Calculated properties

InAl₄As₃Sb₂ in C2
functional: DFT-HSE06
computed largest Eg near the Fermi energy: 1.814 eV
computed energy of the lowest unoccupied state relative to the highest occupied state: 1.814 eV

In₂Ga₄Te₃S₃, Bi_Te defect (next to 3 Ga) in a sheet, substituted fraction x = 1/9
functional: PBEsol+D3
computed largest Eg near the Fermi energy: 0.901 eV
computed energy of the lowest unoccupied state relative to the highest occupied state: 0.000 eV

perovskite YGaO3 in Pnma, Cd substituting for Y, 1 in 8
functional: DFT-HSE06
computed largest Eg near the Fermi energy: 4.354 eV
computed energy of the lowest unoccupied state relative to the highest occupied state: 0.725 eV
total magnetic moment per cell: 1 μ_B
highest spin magnetic moment among all atomic sites: 0.363 μ_B

stishovite (SiO2) in P42/mnm, Ir substituting for Si, 1 in 16
functional: PBE0
computed largest Eg near the Fermi energy: 3.538 eV
computed energy of the lowest unoccupied state relative to the highest occupied state: 2.540 eV
total magnetic moment per cell: 1 μ_B
highest spin magnetic moment among all atomic sites: 0.697 μ_B
lab value: undoped SiO2 (P42/mnm): optical gap 8.75 eV (single crystal, 290 K, optical absorption threshold)